First-principles data

- ordered InGa0.5Al0.5Se3 (No. 146): MACE-MPA-0 (machine-learned potential) V/N 24.2 A^3/atom
- FePt2Ni (No. 123): GGA-PBE V/N 13.8 A^3/atom
- ordered Mg0.25Cd0.75Se (No. 156): DFT-LDA V/N 26.6 A^3/atom
- ordered MgGe0.5Si0.5O3 (No. 146), (0001) biaxial strain, ε = -1%: GGA-PBEsol V/N 9.2 A^3/atom
- ordered Si0.5Ge0.5O2 (No. 115): rev-vdW-DF2 V/N 11.2 A^3/atom
- Ti3Mo3Al2C4 (No. 156), (10-10) biaxial strain, ε = -2%: GGA-PBE V/N 12.1 A^3/atom
- ordered Ba0.5Ca0.5TiO3 (No. 123), P4/mmm ordering, 33% unlike pairs: GGA-PBEsol V/N 11.9 A^3/atom
- HfNb5N6 (Cmmm): r²SCAN V/N 10.9 A^3/atom
- NaGe2N3 (No. 36), -2.25% uniaxial strain parallel to [010]: MACE-MPA-0 (machine-learned potential) V/N 12.5 A^3/atom
- Y2O3 (No. 167): DFT-LDA V/N 13.8 A^3/atom; vs observed: Y2O3 (Ia-3): volume 14.90 Å³/atom (295 K, diffraction)
- NaCrO2 (No. 12): GGA-PBEsol V/N 10.0 A^3/atom
- RbNbF3 (Pm-3m), at 4 GPa: PET-MAD-S 1.6 (machine-learned potential) V/N 15.2 A^3/atom
- ordered MgS0.5Te0.5 (No. 123), under 4 GPa: r²SCAN V/N 20.9 A^3/atom
- La5Si5I3 (C2/m), -2% biaxial strain in the (001) plane: PET-OMat-S (machine-learned potential) V/N 28.8 A^3/atom
- cubic perovskite PbSnO3 (Pm-3m): DFT-LDA V/N 13.4 A^3/atom; vs observed: PbSnO3 (Fd-3m): volume 15.39 Å³/atom (diffraction)
- NaScMn2O4 (No. 129): PBE+U V/N 13.3 A^3/atom
- ordered Sc0.6In0.4N (No. 166): CHGNet 0.3.0 (machine-learned potential) V/N 12.1 A^3/atom
- Mg5ZnO6 (No. 164): GGA-PBEsol V/N 9.5 A^3/atom
- cubic Mn3Ga (No. 225): GGA-PBEsol (remark: not the ground state) V/N 11.4 A^3/atom
- Cu2AgSn (No. 225), (001) biaxial strain, ε = +0.75%: r²SCAN V/N 15.7 A^3/atom
- TiSi2O6 (No. 21), under 4 GPa: SevenNet-0+D3(BJ) (machine-learned potential) V/N 15.2 A^3/atom
- Ti4CN3 (No. 12), (001) biaxial strain, ε = +2.4%: PET-OMat-S (machine-learned potential) V/N 10.1 A^3/atom
- NbPtS2Se2 (No. 12): r2SCAN+rVV10 V/N 21.6 A^3/atom
- TiNiCd (No. 189): SevenNet-0 (machine-learned potential) (remark: doubtful: it relaxed to a cell whose proportions differ from the given one's by over 8%) V/N 15.8 A^3/atom
- orthorhombic PtSi (Pnma): GGA-PBE V/N 15.4 A^3/atom; vs observed: volume 14.95 Å³/atom (diffraction)
- Cs2BiAsO4 (No. 5): GGA-PBE V/N 24.7 A^3/atom
- K3NiCrO4 (No. 63): PBE+U V/N 17.4 A^3/atom
- CaGa2 (P6/mmm): PET-OMat-S (machine-learned potential) V/N 22.3 A^3/atom
- ordered AlP0.375As0.625 (No. 8), Cm ordering, 46% unlike pairs: PET-MAD-S 1.6 (machine-learned potential) V/N 22.0 A^3/atom
- Ti6AlSiC4 (P-6m2): GGA-PBE V/N 12.4 A^3/atom
- SnGeSiO6 (P2): GGA-PBE V/N 17.8 A^3/atom
- InCu2 (No. 164): GGA-PBEsol V/N 15.3 A^3/atom